PBE run on LaIrSi3 [I4mm] finished: volume = 18.3 Å³ per atom [experiment: volume = 18.04 Å³/atom (diffraction)]
r2SCAN run on Zr2BeN [Cmcm, orthorhombic] finished: energy of formation = -1.03 eV per atom
PBE run on CeMn2Si2 [I4/mmm, tetragonal] finished: theoretical band gap = 0.00 eV
PBE run on Y6NiAl2 [Immm] finished: net moment = 0.00 μB per atom